Simulation summary

Ag4Pt2GaSi (P-6m2)
functional: r²SCAN
volume: 17 Å³ per atom

SrMg2Cu2 (Fmmm)
functional: r²SCAN
volume: 22 Å³ per atom

HfNbSi (Ima2)
functional: PBEsol
volume: 17 Å³ per atom

NbMoRuC (P-6m2)
functional: PBEsol
volume: 13 Å³ per atom

Ca4AsTe2Cl (I4/mmm)
functional: r²SCAN+D3(BJ)
volume: 29 Å³ per atom

HfMo3 (P4/mmm)
functional: OFR2
volume: 16 Å³ per atom

CsRb2ReO4 (I-4), (001) biaxial strain, ε = +2.4%
functional: MACE-MPA-0+D3(BJ) (machine-learned potential)
volume: 22 Å³ per atom

Ta2VN3 (Cm)
functional: PET-OMAD-S (machine-learned potential)
volume: 10 Å³ per atom

Li2InGaSe4 (I-4), under 3 GPa
functional: SevenNet-0+D3(BJ) (machine-learned potential)
volume: 23 Å³ per atom

D019 WCo3 (P6_3/mmc), (10-10) biaxial strain, ε = -3%
functional: PBEsol
volume: 11 Å³ per atom
expt.: unstrained WCo3 (P63/mmc): volume = 11.69 Å³/atom (diffraction)

Zn4SSe3 (P-4m2)
functional: PBEsol
volume: 22 Å³ per atom

Zr5Si (Cmmm)
functional: PBEsol
volume: 20 Å³ per atom